Calculated properties

[HSE06] tetragonal Sc₂RuNi [#123]: volume = 16 Å³/atom
[vdW-DF3-opt2] rhombohedral Sr₂PtPd₃ [#166], +1.6% biaxial strain in the (10-10) plane: volume = 20 Å³/atom
[HSE06] tetragonal BaPdAlSi₂ [#107]: volume = 21 Å³/atom
[HSE06] monoclinic AuCu [#12]: volume = 15 Å³/atom; vs experiment: AuCu (P4/mmm): volume 14.39 Å³/atom (diffraction)
[rev-vdW-DF2] tetragonal MgLaSn₂ [#123]: volume = 27 Å³/atom
[PBEsol] rhombohedral YScO₂ [#166]: volume = 16 Å³/atom
[rev-vdW-DF2] tetragonal ordered Hf₀.₈Zr₀.₂ [#87]: volume = 22 Å³/atom
[HSE06] MoRuAu [I4mm]: volume = 15 Å³/atom